{"formula": "manganous sulfide", "sg": "P6₃/mmc", "xc": "PET-OMat-S (machine-learned potential)", "remark": "not the ground state; doubtful: it relaxed to a cell whose proportions differ from the given one's by over 8%", "cell volume per atom [A^3/atom]": 15.1, "measured": "MnS (F-43m): volume = 21.95 Å³/atom (diffraction)"}